Sn₃TeSSe₄, two-dimensional (2D) nanosheet / GGA-PBE (remark: doubtful) / E_vac − E_CBM 5.15 eV
GaAlNP (space group Pmm2, no. 25) / GGA-PBEsol / lattice constant a 3.488 Å / unit cell dimension b 3.530 Å / lattice parameter c 4.895 Å
Sb₂S₃ (space group C2/m, no. 12), neutral sulfur vacancy (2-fold site), 30-atom cell, Sb-rich growth conditions / PBE+D3(BJ) / E_form 1.10 eV
ordered Hf₀.₅Zr₀.₅S₂ (space group P2/m, no. 10), two-dimensional (2D) nanosheet, 1L / r2SCAN+D3(BJ)-ATM / valence band maximum below the vacuum level 6.75 eV
ordered In₀.₇₅Ga₀.₂₅Sb (space group Cm, no. 8), (010) surface, 11.6 Å thick film / r²SCAN / calculated electronic band gap 0.73 eV
ε-Cu₃Sn (space group Pmmn, no. 59) / GGA-PBEsol / mean atomic volume 13.9 Å^3/atom; vs experiment: volume 14.05 Å³/atom (diffraction)
SnGe3I8 (space group R-3m), sheet, 1 layer / PBE0@PBE / calculated electronic band gap 3.30 eV
ordered Ga₀.₂Al₀.₈P (space group I4̄, no. 82), (100) surface, 8.7 Å thick film / r²SCAN (remark: doubtful: it includes the strain energy of another functional's geometry) / E_surf 1.65 J/m2